First-principles data

r2SCAN+rVV10 gives Tl3CeMn2Se6 in C2/m a volume of 25.7 Å³/atom. r²SCAN gives LaHfFe10 in Pmmm a volume of 14.7 Å³/atom. r²SCAN predicts that Ta4NbIn in C2/m has a volume of 18.6 Å³/atom. r²SCAN gives CaMg2Rh in Pnma a volume of 21.8 Å³/atom. r²SCAN predicts that BaSrPtO4 in I4mm has a volume of 14.8 Å³/atom. r²SCAN predicts that Y4Co4Ga in C2/m has a volume of 19.6 Å³/atom. r²SCAN predicts that SrAu5In in I-4m2 has a volume of 20.8 Å³/atom. r²SCAN predicts that NdAu2Si2 in I4/mmm has a volume of 19.0 Å³/atom. Experiment gives it a volume of 18.63 Å³/atom (diffraction). r2SCAN+rVV10 predicts that MgAsS3 in C2/m has a volume of 21.8 Å³/atom. r2SCAN+rVV10 predicts that SrGaBi in Pnma has a volume of 31.7 Å³/atom. r²SCAN gives Sr2Pt2Zn in Immm a volume of 23.4 Å³/atom. r2SCAN+rVV10 predicts that Cs2Rb3KCl6 in C2/m has a volume of 36.5 Å³/atom. r²SCAN predicts that ZrTiPt in Amm2 has a volume of 18.1 Å³/atom. r²SCAN gives PdTe in Fm-3m a volume of 21.6 Å³/atom. In experiments on PdTe (P63/mmc), the volume is 21.17 Å³/atom (diffraction). r²SCAN gives MnGe in C2/m a volume of 16.2 Å³/atom. r²SCAN predicts that MoGa5 in P6322 has a volume of 15.6 Å³/atom. r2SCAN+rVV10 gives AgNpH2Cl8 in P-1 a volume of 24.1 Å³/atom. r²SCAN predicts that GdCd2 in P6/mmm has a volume of 24.6 Å³/atom. r²SCAN predicts that Ni4AgAl5 in P4/mmm has a volume of 12.6 Å³/atom. r2SCAN+U gives TlAgPuBr6 in P-31c a volume of 36.5 Å³/atom. r2SCAN+U+rVV10 predicts that TiOSCl6 in P-1 has a volume of 24.2 Å³/atom. r2SCAN+U predicts that Fr3CrF7 in Pbam has a volume of 21.1 Å³/atom. r²SCAN predicts that Li2PbBeO4 in I-4 has a volume of 10.7 Å³/atom. r2SCAN+rVV10 predicts that Tl6MgCl8 in Fm-3m has a volume of 32.9 Å³/atom. r²SCAN predicts that AuGeTe in P3m1 has a volume of 22.7 Å³/atom. r²SCAN gives BaSi(PO4)2 in R-3m a volume of 12.9 Å³/atom. r²SCAN predicts that Zr2PdPtSn2 in Pm has a volume of 21.5 Å³/atom. r²SCAN gives Pt3CuB in C2/m a volume of 13.8 Å³/atom. r²SCAN gives Sr2Ag2TeSeF2 in P4mm a volume of 21.4 Å³/atom. r²SCAN gives ordered Rb0.5K0.5GaPb in P4mm a volume of 33.0 Å³/atom. r²SCAN gives Pt6InGe in P4/mmm a volume of 15.7 Å³/atom. r2SCAN+rVV10 predicts that Cs2Mg2BiP in P4mm has a volume of 32.6 Å³/atom.